AsMnNi6 in P4/mmm, (101) slab
functional: r²SCAN+rVV10
work function: 4.44 eV

MgHgTe2 in I-42d, temperature: 300, mass of: Hg, mass: 63.5
functional: Boltzmann equation in r²SCAN+rVV10, with Hg's mass set to 63.5
mean lattice thermal conductivity at 300 K by the Boltzmann equation in r2SCAN, with one element's mass changed: 1.39 W/(m K)
lattice thermal conductivity in its best direction at 300 K by the Boltzmann equation in r2SCAN, with one element's mass changed: 1.39 W/(m K)
lattice thermal conductivity in its worst direction at 300 K by the Boltzmann equation in r2SCAN, with one element's mass changed: 1.39 W/(m K)
ratio of the best direction's lattice thermal conductivity to the worst's at 300 K by the Boltzmann equation in r2SCAN, with one element's mass changed: 1.00
mean lattice thermal conductivity with one isotope of each element at 300 K by the Boltzmann equation in r2SCAN, with one element's mass changed: 1.40 W/(m K)
mean width of the phonons, as a share of their frequency, at 300 K by the Boltzmann equation in r2SCAN, with one element's mass changed: 2.92 %

BaCu2S4Sn in P3121, (0001) slab
functional: r²SCAN+rVV10
ionization energy: 3.47 eV

Ag2SSnTe2 in Cmc21
functional: DFT-HSE06
computed least direct gap: 0.64 eV

Gd2MoO6 in C2/c
functional: Boltzmann equation in the hybrid HSE06
remark: without scattering by spins
ratio of the best direction's lattice thermal conductivity to the worst's at 300 K by the Boltzmann equation in HSE06: 1.34
lattice thermal conductivity in its worst direction at 300 K by the Boltzmann equation in HSE06: 2.00 W/(m K)
mean lattice thermal conductivity in HSE06 at 300 K: 2.26 W/(m K)

B4Fe2Mo in Immm
functional: Meep, on r²SCAN
contrast of the mask's dense lines: 96.9 %
mask's difference in best focus between two pitches: 5.5 nm

CuInSnSe4 in I-4
functional: DFT-HSE06
least vertical distance from the electrons' band to the next, near its edge, in HSE06, up to 5 eV: 1.36 eV

Cu3La2Pd4 in Cmce, (011) slab
functional: DFT-r2SCAN
work function: 3.38 eV

Ca2O8Zr3 in C2/m, (100) slab
functional: DFT-r2SCAN
surface energy: 0.80 J/m2

Cu3BS4 in I-42m
functional: r²SCAN+rVV10
computed band gap: 0.00 eV

LiGeNbO5 in Pnma
functional: r²SCAN+rVV10
volume: 12.1 Å³/atom
lab value: volume = 12.18 Å³/atom (diffraction)

RbNaTa2O6 in Fm-3m
functional: a fit to the RPA's screening (on r²SCAN's bands)
inverse range of the screening: 1.37 Å⁻¹

CaAu4Al2 in I4/mmm
functional: DFT-r2SCAN
energy of formation: -0.59 eV/atom

La5N9Si3 in Cmce
functional: DFT-r2SCAN
shear modulus: 80 GPa
Young's modulus: 202 GPa

Ba3In in Pnma, (010) slab
functional: DFT-r2SCAN
surface energy: 0.35 J/m2

CaAl4O7 in C2/c
functional: r²SCAN0
remark: without LO-TO splitting
top optical phonon: 970 cm-1

Ge4InPd2Y4 in C2/m, (11-2) slab
functional: DFT-r2SCAN
surface energy: 1.16 J/m2

C2PtRb2 in P-3m1
functional: Meep, on r²SCAN with the gap of HSE06
wire grid's extinction ratio at 193 nm: 14.4 dB
wire grid's transmittance at 193 nm: 31 %

MgNi4O8 in R-3m
functional: DFT-HSE06
free path beyond which half of the heat is carried at 300 K by the Boltzmann equation in HSE06: 74.1 nm
share of the heat-carrying phonons' scattering that is by four-phonon collisions at 300 K by the Boltzmann equation in HSE06: 2.8 %

Ba3O7Ta2 in I4/mmm
functional: DFT-HSE06
computed band gap: 0.00 eV

N3Ti4 in Pm-3m
functional: PBEsol, Reuss's bound at 300 K
Reuss bulk modulus at 300 K by PBEsol: 249.2 GPa

Cs2SnTe4Zn in I-42m
functional: DD-r²SCANH with spin-orbit coupling
computed band gap: 1.62 eV

Na2Ni3O5 in P-1
functional: r²SCAN+U
remark: the magnetic order is undecided
largest atomic moment: 1.49 μB
lead of parallel spins over the best other order: -1 meV per magnetic atom

Ag5Mg in Cmmm, (111) slab
functional: DFT-r2SCAN
work function: 4.12 eV

AlSi2Y2 in Immm
functional: DFT-r2SCAN
density: 4.26 g/cm³
energy above competing phases: -6 meV/atom
cohesive energy: 5.01 eV/atom
states at Fermi level: 0.46 per eV per atom

O3SeSr in Pnma
functional: the Bethe-Salpeter equation (on r²SCAN's bands)
binding energy of the lowest singlet exciton by the Bethe-Salpeter equation: 1.269 eV
height of the lowest singlet exciton above the lowest triplet: 810.3 meV
best-polarised oscillator strength of the first bright exciton: 3.1 per nm³
total oscillator strength of the first bright exciton: 1.04 per nm³
separation of the lowest singlet from the first that isn't dark: 0.000 meV
height of the first bright exciton above the lowest singlet: 0.000 meV

ordered Hg0.4Cd0.4Zn0.2Te in C2, (100) slab
functional: r²SCAN+rVV10
ionization energy: 5.16 eV

Ag2HgSnTeS3 in P1, (101) surface
functional: DFT-r2SCAN
surface energy: 0.24 J/m2

Fe2O5Sr3 in Immm
functional: r²SCAN+U
computed least direct gap: 1.81 eV

Bi2Te3 in Pnma, (100) slab
functional: r²SCAN+rVV10
ionization energy: 5.20 eV
lab value: Bi2Te3 (R-3m): ionisation energy = 5.3 eV (photoemission threshold)

spinel Al2S4Zn, bands: hse06, direction: fastest, kelvin: 300, field: 100, length: 50, mass: 0.27
functional: ensemble Monte Carlo (on r²SCAN's valleys corrected by HSE06, with an input set by hand)
remark: with an input chosen by hand
mean velocity of electrons over their first 50 nm at 100 kV/cm: 1.32 10⁷ cm/s
electron mobility along the field by Monte Carlo: 320 cm²/(V s)

CaCo2Si2 in I4/mmm, (105) slab, nonmagnetic calculation
functional: DFT-r2SCAN
surface energy: 1.63 J/m2